First-principles data

When Sm2Fe2O3Se2 in I4/mmm is calculated with DFT (PBEsol), the lattice constant a is 3.906 Å, the lattice constant c is 18.10 Å, the density is 7.437 g/cm³, the mean distance to the nearest neighbour is 2.233 Å and the shortest distance between two atoms is 1.953 Å. In the lab, Sm2Fe2O3Se2 (I4/mmm) shows a = 3.998 Å.

When the (010) surface of BaAuBiSe3 in P21/m (8.5 Å film) is calculated with r2SCAN meta-GGA (remark: doubtful: the cells may differ in a second way, such as a distortion that only some of them made, so their differences needn't come from the stated change), the ionization energy is 5.8 eV.

When a Re atom occupying a W lattice site (ReW) in WMo2Al in P42/mmc (1 in every 8 substituted) is calculated with SevenNet-l3i5 (machine-learned potential), the substitution energy is -0.1 eV.

We ran PET-OMat-S (machine-learned potential) on Sc8Ag4LiMg2Cu in Imm2 and found that its shear modulus (Hill average) is 24.95 GPa, its Young's modulus (Hill average) is 66.19 GPa, its highest zone-centre vibration of the computed cell is 343.9 cm⁻¹, its energy of mixing from Sc4Ag2MgCu and Sc4Ag2LiMg in the Amm2 structure is 1.402 meV/atom, its Poisson's ratio (Hill average) is 0.326 and its longitudinal speed of sound in a polycrystal is 4.588 km/s.

When Ti2N2O in Cmc21 is calculated with DFT-LDA (remark: doubtful: it includes the strain energy of another functional's geometry), the energy of formation is -2.1 eV/atom.

When TaNbSn4 in I422 is calculated with PBEsol+DMFT, the largest lasting moment of a d shell in the paramagnet is 0.155 μB, the largest instantaneous moment of a d shell is 1.730 μB and the mass enhancement of the quasiparticles is 1.049.

We ran HSE06 hybrid DFT on Ta2Nb3Ni in R-3m and found that its density of states within about 0.4 eV of the Fermi level is 0.783 states/eV per atom.

When BaFeP(100) in P4/nmm (5.7 Å thick) is calculated with HSE06 hybrid DFT, the theoretical band gap is 0.0 eV.

We ran r2SCAN+rVV10 on a Sb atom occupying a Mg lattice site (SbMg) in ringwoodite (Mg2SiO4) (1 in every 16 substituted) and found that its net spin moment of the cell is 1 μB and its largest spin moment on one atom is 0.188 μB.

When a neutral As antisite on the Ga site (AsGa) (site 1 of 3) in Ga3Al4P4As3 in R3m (42-atom host supercell) is calculated with B3LYP, the theoretical widest gap near the Fermi level is 1.254 eV and the theoretical gap between filled and empty levels is 1.254 eV.

When ordered Ba0.75Sr0.25Se0.75Te0.25 in Immm is calculated with HSE06 hybrid DFT, the theoretical band gap is 2.7 eV.

We ran r2SCAN meta-GGA on ordered K2Mg0.5Cd0.5Sn(11-20) in P-6m2 (7.8 Å thick) and found that its ionization energy is 2.6 eV.

We ran revTPSS on an In atom occupying a Si lattice site (InSi) (site 1 of 2) in alpha-SrSiO3 (1 in every 6 substituted) and found that its net spin moment of the cell is 0.997 μB and its largest spin moment on one atom is 0.156 μB.

We ran DFT (PBEsol) on HfZrMoN3 in P-6m2 and found that its density of states within about 0.4 eV of the Fermi level is 0.534 states/eV per atom.

We ran r2SCAN meta-GGA on a neutral Cs vacancy defect (VCs) (site 1 of 2) in Cs4CdNi3F12 in R-3m (40-atom host supercell) and found that its mean outward shift of the defect site's first shell of neighbours is 0.015 Å and its largest shift of a host atom is 0.230 Å.

When a N atom occupying a Se lattice site (NSe) (site 1 of 6) in MgCd2Se3 in P1 (1 in every 12 substituted) is calculated with r2SCAN meta-GGA, the lattice constant a is 4.178 Å, the lattice constant b is 7.312 Å, the lattice constant c is 11.20 Å, the mean distance from the doped site to its 4 nearest neighbours is 2.108 Å and the change in volume per atom is -5.438 %.